First-principles data

According to DFT-LDA, Y4Bi2NbSbO14 in C2/m (remark: doubtful: it includes the strain energy of another functional's geometry) has an E_form of -2.90 eV atom⁻¹.
According to Buckingham (force field), TiO2 in P3121 has a mean atomic volume of 21.4 Å³ per atom. Experiment gives TiO2 (P42/mnm) a volume of 10.38 Å³/atom (diffraction).
According to GGA-PBE, HfMoN2 in P-3m1 (+2% equibiaxial strain in (11-20)) has a unit cell dimension a of 2.997 Å, a unit-cell parameter c of 5.911 Å, a calculated density of 11.11 g/cm^3, a ⟨dNN⟩ of 2.250 Å, a shortest center-to-vertex distance in the Hf coordination polyhedron of 2.286 Å and a longest Hf–X distance (X = first-shell neighbor) of 2.294 Å.
According to GGA-PBE, TaMo in Cmmm has an electronic density of states near the Fermi level (within about 0.2 eV) of 0.720 states/eV per atom and a mean Fermi velocity ⟨vF⟩ of 6.540 10⁵ m/s.